Computed values

HSE gives monoclinic lanthanum(III) molybdate (C2/c, no. 15) a calculated band gap of 5.10 eV. In the lab, it shows a band gap of 3.6 eV (crystalline La2Mo3O12 with isolated MoO4 tetrahedra, powder, diffuse reflectance).